Calculated properties

monoclinic LiCd2InS4 [P2/m] / r²SCAN / density: 4.15 g/cm^3 / E_compound − E_competing phases: 80 meV per atom / cohesive energy: 3.13 eV/atom
rhombohedral GdIn17GeSe8S9 [R3m] / HSE06 / calculated lowest direct bandgap: 1.13 eV
tetragonal TaMoN [P4/nmm] / revTPSS / volume: 12.2 Å^3/atom; vs experiment: volume 12.34 Å³/atom (diffraction)
Mn3Nb8O16 [Pmna] / r2SCAN+U / volume: 12.3 Å^3/atom